[DFT (r2SCAN)] Pb2CdTeO6 [P21/c]: volume per atom = 14.2 Å3/atom
[r²SCAN+rVV10] barium lanthanum carbide (BaLa2C6) [I4/mmm, #139]: computed bandgap energy = 0.00 eV
[r²SCAN+rVV10] lithium silver oxide (LiAgO2) [Cmme, #67]: density = 5.52 g cm⁻³, energy above the convex hull of competing phases = 36 meV per atom, cohesion energy = 3.51 eV per atom
[our DFT code (LDA)] TiC on nitride planes Al·Al·Al·Al·Al·Al·Al·Al·Al·Al·Al·Al·Al on GaN at −1.2% strain, In in channel plane 2 (remark: planes in order from the GaN): two-dimensional carrier density n_2D = 20.5 10¹²/cm², average barrier height = 2.36 eV, minimum rumpling of a nitride plane = 0.56 Å, 2DEG depth = 3.46 Å, energy spacing of the quantised sub-bands = 0.967 eV
[BEEF-vdW] LaIrGaSn2 [P4/nmm]: magnetic moment per atom = 0.00 μB per atom
[hybrid DFT (HSE06)] CsAsO3 [R-3, #148]: computed minimum vertical gap between the valence and conduction bands = 4.56 eV
[r²SCAN+rVV10] K2PtS2 [Immm]: magnetic moment per atom = 0.00 μB per atom
[r²SCAN+rVV10] (001) CsSiHSe surface [P21/m, #11]: IP = 3.40 eV
[DFT (PBE)] (10-12) hexagonal Laves phase ZrOs2 surface: vacuum work function = 4.09 eV
[DFT (r2SCAN)] RbVO2(IO3)2 [P-1, #2]: computed bandgap energy = 3.10 eV
[r²SCAN+rVV10] (010) Ce2BCN surface [Cmcm, #63]: surface energy σ = 1.03 J m⁻²
[DFT (r2SCAN)] Ca(PF6)Cl [P-1, #2]: computed bandgap energy = 6.50 eV
[r²SCAN, with faces that a learned potential relaxed and DFT didn't] europium scandium fluoride (EuScF5) [Immm, #71]: 5 nm particle formation energy from slabs optimized with a machine learning potential rather than DFT = -4.061 eV per atom
[VASP (PBEsol with hybrid band edges)] Ge, doped with 10^20.42 cm⁻³ Ga, grown at 900 °C: base-10 logarithm of the hole concentration per cm³ = 20.42, solid solubility as log10(atoms/cm³) = 20.67, chemical potential excess over saturation = -0.199 eV
[DFT (r2SCAN)] lanthanum actinium platinum germanide (LaAcPtGe) [Amm2, #38]: density = 9.44 g cm⁻³, energy above the convex hull of competing phases = 56 meV per atom, cohesion energy = 5.32 eV per atom, density of states at the Fermi energy = 0.37 per eV per atom
[hybrid DFT (HSE06)] Ta2N2Se [P-3m1, #164]: computed bandgap energy = 0.00 eV
[DFT (r2SCAN)] BaY2NiO5 [Immm]: volume per atom = 13.6 Å3/atom; vs expt.: volume = 13.63 Å³/atom (diffraction)
[our DFT code (PBEsol)] InP: the InP(110) surface with 2 O, 1 Si and 2 H added, structure 6083f6: energy relative to the initial configuration = -0.47 eV
[DFT-LDA] intermetallic NaLi2Au2 [P4/mbm, #127]: volume per atom = 16.1 Å3/atom
[r²SCAN+D4] α-AuSe [C2/m]: interlayer sliding barrier = 1.11 meV/Å^2
[DFT (r2SCAN)] LiAl(CO3)2 [R-3, #148]: energy above the convex hull of competing phases = -48 meV per atom
[DFT (PBEsol)] intermetallic ReRh2Pt [P4mm, #99]: density = 17.29 g cm⁻³, density of states at the Fermi energy = 1.05 per eV per atom
[DFT (PBE)] (110) β-MoGe2 surface: surface energy σ = 1.67 J m⁻²
[RPBE] (010) intermetallic NdNiAl2 surface [Cmcm, #63]: RPBE molecular adsorption energy of N2 = -0.62 eV
[DFT (PBE)] intermetallic Ba2Rh [Cmcm, #63]: magnetic moment per atom = 0.00 μB per atom
[DFT (r2SCAN)] cesium aluminum selenide (CsAlSe2) [C2/c, #15] (remark: without LO-TO splitting): highest Γ-point phonon frequency = 441 1/cm
[rev-vdW-DF2] lead mercury iodide (Pb7HgI16) [C2/m, #12]: volume per atom = 41.9 Å3/atom
[r²SCAN+rVV10] Ga4SbAs3 [Pmn21, #31]: density = 5.44 g cm⁻³, energy above the convex hull of competing phases = 27 meV per atom, cohesion energy = 3.37 eV per atom
[the learned potential PET-OMATPES, at its own relaxed structure and not DFT's] sodium vanadium oxide (Na3VO4) [I-42m, #121]: V_0 (MLIP-relaxed structure) = 14.63 Å3/atom, MLFF-predicted E_form after MLFF relaxation = -2.299 eV per atom, formation energy with respect to competing phases, with relaxations and energies from the same ML interatomic potential = 22 meV per atom; vs expt.: Na3VO4 (phase not stated): formation enthalpy = -420.2 kcal/mol (298 K)
[DFT (r2SCAN)] La2IrSi3 [P6/mmm], (10-11) surface: surface energy σ = 1.37 J m⁻²
[DFT (r2SCAN)] (0001) layered LiNbO2 surface, alternative slab cut (remark: may be polar): surface energy σ = 2.28 J m⁻²
[DFT (r2SCAN)] Ba2ZnTeO6 [R-3m]: density = 6.63 g cm⁻³, energy above the convex hull of competing phases = -41 meV per atom, cohesion energy = 4.69 eV per atom